{"formula": "rhombohedral Sr2TeBr2", "sg": "R-3m", "case": "+2.25% [0001] uniaxial strain, lateral dimensions fixed", "xc": "r²SCAN+D3(BJ)", "remark": "without LO-TO splitting", "highest Γ-point phonon frequency [cm⁻¹]": 161}
{"formula": "hexagonal LaSeF (lanthanum fluoride selenide)", "sg": "P-6m2", "xc": "DFT (LDA)", "remark": "without LO-TO splitting", "highest Γ-point phonon frequency [cm⁻¹]": 327}
{"formula": "YFBr2", "sg": "P63/mmc", "xc": "PET-MAD-S 1.6+D3(BJ) (machine-learned potential)", "remark": "without LO-TO splitting", "highest Γ-point phonon frequency [cm⁻¹]": 351}
{"formula": "In2Ga2AsSb3", "sg": "Pmm2", "xc": "SevenNet-0 (machine-learned potential)", "remark": "without LO-TO splitting", "highest Γ-point phonon frequency [cm⁻¹]": 197}
{"formula": "rhombohedral TlNbO3 (thallium niobate)", "sg": "R3m", "xc": "DFT (r2SCAN)", "remark": "without LO-TO splitting", "highest Γ-point phonon frequency [cm⁻¹]": 609}
{"formula": "LuInV2O8", "sg": "I-4", "xc": "PET-OMat-S (machine-learned potential)", "remark": "without LO-TO splitting", "highest Γ-point phonon frequency [cm⁻¹]": 792}
{"formula": "Ba2Cu3AgO4", "sg": "C2/m", "case": "+2% uniaxial strain along [010]", "xc": "DFT-PBEsol", "remark": "without LO-TO splitting", "highest Γ-point phonon frequency [cm⁻¹]": 628}
{"formula": "Li2GeS3", "sg": "Imm2", "xc": "DFT-PBEsol", "remark": "without LO-TO splitting", "highest Γ-point phonon frequency [cm⁻¹]": 428}
{"formula": "cubic Li2RhSb", "sg": "F-43m", "xc": "SevenNet-0 (machine-learned potential)", "remark": "without LO-TO splitting", "highest Γ-point phonon frequency [cm⁻¹]": 346}
{"formula": "trigonal RbZnAlBr6", "sg": "P312", "xc": "hybrid DFT (HSE06)", "remark": "without LO-TO splitting", "highest Γ-point phonon frequency [cm⁻¹]": 312}
{"formula": "rhombohedral CO2 (carbon dioxide)", "sg": "R-3m", "experiment": "CO2 (alpha-CO2 (cubic), Pa-3): highest zone-centre phonon = 2344 cm⁻¹ (film, 65 K, infrared transmission spectroscopy)", "xc": "rVV10", "remark": "without LO-TO splitting", "highest Γ-point phonon frequency [cm⁻¹]": 2248}
{"formula": "orthorhombic Ga5AlN6", "sg": "C222", "xc": "DFT-PBEsol", "remark": "without LO-TO splitting", "highest Γ-point phonon frequency [cm⁻¹]": 719}
{"formula": "ScAgSSe", "sg": "Cm", "case": "-1% biaxial strain in the (010) plane", "xc": "DFT-PBEsol", "remark": "without LO-TO splitting", "highest Γ-point phonon frequency [cm⁻¹]": 304}
{"formula": "WRu3C4", "sg": "R3m", "xc": "DFT-PBEsol", "remark": "without LO-TO splitting", "highest Γ-point phonon frequency [cm⁻¹]": 739}
{"formula": "KSr2AsO", "sg": "P4/mmm", "xc": "WC", "remark": "without LO-TO splitting", "highest Γ-point phonon frequency [cm⁻¹]": 404}
{"formula": "white tin (tin)", "experiment": "highest zone-centre phonon = 125.1 cm⁻¹ (beta-Sn, body-centred tetragonal, 300 K, Raman scattering)", "xc": "SevenNet-l3i5 (machine-learned potential)", "remark": "without LO-TO splitting", "highest Γ-point phonon frequency [cm⁻¹]": 106}
{"formula": "rhombohedral BiGaSb2S6", "sg": "R3m", "xc": "r²SCAN+D3(BJ)", "remark": "without LO-TO splitting", "highest Γ-point phonon frequency [cm⁻¹]": 301}
{"formula": "Sr2HfSnO6", "sg": "C2/m", "xc": "DFT-PBEsol", "remark": "without LO-TO splitting", "highest Γ-point phonon frequency [cm⁻¹]": 778}
{"formula": "tetragonal MgSn8", "sg": "I4/mmm", "xc": "PET-OMat-S (machine-learned potential)", "remark": "without LO-TO splitting", "highest Γ-point phonon frequency [cm⁻¹]": 150}
{"formula": "rock-salt tin telluride", "sg": "Fm-3m", "case": "under uniaxial strain of -2.25% in the [001] direction", "experiment": "unstrained SnTe (rock salt, Fm-3m): zone-centre TO phonon = 3.2 meV, or 25.8 cm⁻¹ (4 K)", "xc": "vdW-DF3-opt1", "remark": "without LO-TO splitting", "highest Γ-point phonon frequency [cm⁻¹]": 48}
{"formula": "YScPdZn", "sg": "Amm2", "xc": "PET-OMat-S (machine-learned potential)", "remark": "without LO-TO splitting", "highest Γ-point phonon frequency [cm⁻¹]": 199}
{"formula": "FeAu3", "sg": "I4/mmm", "xc": "hybrid DFT (HSE06)", "remark": "without LO-TO splitting", "highest Γ-point phonon frequency [cm⁻¹]": 159}
{"formula": "trigonal Cr7Al2", "sg": "P-3m1", "xc": "PET-OMat-S (machine-learned potential)", "remark": "without LO-TO splitting", "highest Γ-point phonon frequency [cm⁻¹]": 377}
{"formula": "monoclinic ZnTeO4", "sg": "P2/c", "case": "(010) in-plane biaxial strain of +1.2%", "xc": "hybrid DFT (HSE06)", "remark": "without LO-TO splitting", "highest Γ-point phonon frequency [cm⁻¹]": 799}
{"formula": "tetragonal ordered In0.8Ga0.2N", "sg": "I-4", "xc": "DFT-PBEsol", "remark": "without LO-TO splitting", "highest Γ-point phonon frequency [cm⁻¹]": 599}
{"formula": "Ti2As", "sg": "P4/nmm", "xc": "DFT-PBEsol", "remark": "without LO-TO splitting", "highest Γ-point phonon frequency [cm⁻¹]": 388}
{"formula": "Au2Ag3", "sg": "C2/m", "xc": "EAM (force field)", "remark": "without LO-TO splitting", "highest Γ-point phonon frequency [cm⁻¹]": 165}
{"formula": "orthorhombic ScInCdSe3", "sg": "Cmcm", "xc": "DFT (r2SCAN)", "remark": "doubtful: this method may have relaxed the cell to another structure than the given one; without LO-TO splitting", "highest Γ-point phonon frequency [cm⁻¹]": 257}
{"formula": "orthorhombic TiPd", "sg": "Pmma", "case": "in the unit cell of TiAg", "xc": "hybrid DFT (HSE06)", "remark": "without LO-TO splitting", "highest Γ-point phonon frequency [cm⁻¹]": 183}
{"formula": "MgTiRhGa", "sg": "F-43m", "xc": "DFT (LDA)", "remark": "without LO-TO splitting", "highest Γ-point phonon frequency [cm⁻¹]": 345}
{"formula": "tetragonal Ta3Tl", "sg": "P4/mmm", "case": "under an applied pressure of 3 GPa", "xc": "vdW-DF3-opt1", "remark": "without LO-TO splitting", "highest Γ-point phonon frequency [cm⁻¹]": 185}
{"formula": "rhombohedral MgLa2FeS6", "sg": "R-3", "xc": "DFT-PBEsol", "remark": "without LO-TO splitting", "highest Γ-point phonon frequency [cm⁻¹]": 365}